With r²SCAN+rVV10, we obtain for CrRuO5 (No. 4) a theoretical electronic band gap of 0.12 eV.
Calculations on Ir5Bi (No. 147) with r2SCAN yield a theoretical electronic band gap of 0.00 eV.
With r2SCAN, we obtain for Nb12VO12 (No. 229) a theoretical electronic band gap of 0.00 eV.
Calculations on V5Si3 (C2/m) with r2SCAN yield a theoretical electronic band gap of 0.00 eV. In the lab, V5Si3 (I4/mcm) shows a band gap of 0 eV (metallic, no gap).
With HSE06, we obtain for SrAu2S2 (I41/amd) a theoretical electronic band gap of 2.58 eV.
With r²SCAN+U, we obtain for ZrTiO4 (P-1) a theoretical electronic band gap of 3.44 eV. Experimentally, ZrTiO4 (alloy, Pbcn) has a band gap of 3.65 eV (diffuse reflectance at room temperature).
With r²SCAN+rVV10, we obtain for TiCu4As2P2 (No. 10) a theoretical electronic band gap of 0.00 eV.
Calculations on tetragonal BaC2 with DD-r²SCANH with spin-orbit coupling yield a theoretical electronic band gap of 4.18 eV.
With r2SCAN, we obtain for ZrMn2GaGe (No. 107) a theoretical electronic band gap of 0.00 eV.
Calculations on Y6B (Cmcm) with r2SCAN yield a theoretical electronic band gap of 0.00 eV.
With r²SCAN+rVV10, we obtain for FeTa2Te6 (No. 12) a theoretical electronic band gap of 0.00 eV.
With HSE06, we obtain for NaMgAlIrO6 (R3) a theoretical electronic band gap of 1.87 eV.
With r²SCAN+rVV10, we obtain for SrVO3F (No. 190) a theoretical electronic band gap of 3.49 eV.
Calculations on FeV(BO3)2 (R-3) with HSE06 yield a theoretical electronic band gap of 2.33 eV.
With r2SCAN, we obtain for MgSiN2 (No. 166) a theoretical electronic band gap of 5.11 eV. In experiments on MgSiN2 (Pna21), the band gap is 5.6 eV (X-ray emission and absorption).
Calculations on La3Al7 (No. 63) with r2SCAN yield a theoretical electronic band gap of 0.00 eV.
With r²SCAN+rVV10, we obtain for LaSc2NbS6 (P-1) (no spin) a theoretical electronic band gap of 0.00 eV.
With HSE06, we obtain for Re2C (No. 186) a theoretical electronic band gap of 0.00 eV.
With HSE06, we obtain for Cd4MnFe4Al6S20 (No. 121) a theoretical electronic band gap of 1.66 eV.
Calculations on Y3ScO6 (R-3) with HSE06 yield a theoretical electronic band gap of 6.22 eV.
With HSE06 with spin-orbit coupling, we obtain for HgBH3Te (No. 62) a theoretical electronic band gap of 3.18 eV.
Calculations on ZrAuTl (No. 129) with HSE06 yield a theoretical electronic band gap of 0.00 eV.
Calculations on perovskite CaSnO3 with r2SCAN yield a theoretical electronic band gap of 3.25 eV. In experiments on it, the optical gap is 4.44 eV (perovskite).
Calculations on Pd2HfO5 (P-1) with r2SCAN yield a theoretical electronic band gap of 0.07 eV.
Calculations on RbB4CN3 (No. 187) with HSE06 yield a theoretical electronic band gap of 1.69 eV.
Calculations on K2Cd4MnO4(ClO4)(OH)8 (No. 2) with HSE06 yield a theoretical electronic band gap of 1.64 eV.
With r²SCANh, we obtain for Y2PtZrO6 (No. 12) a theoretical electronic band gap of 2.52 eV.
Calculations on Cs3Sm7Te12 (No. 31) with HSEsol (remark: 4f levels left out) yield a theoretical electronic band gap of 1.29 eV.
With HSE06, we obtain for InOsO4 (No. 30) a theoretical electronic band gap of 1.84 eV.
Calculations on Y2SiI2 (No. 164) with HSE06 yield a theoretical electronic band gap of 0.50 eV.
Calculations on ZnSnSbAs (No. 160) with r²SCAN+rVV10 yield a theoretical electronic band gap of 0.00 eV.
Calculations on B2O3 (No. 9) with HSE06 yield a theoretical electronic band gap of 8.69 eV. When B2O3 (α, hexagonal, P3121) is measured, the band gap is 9.0 eV.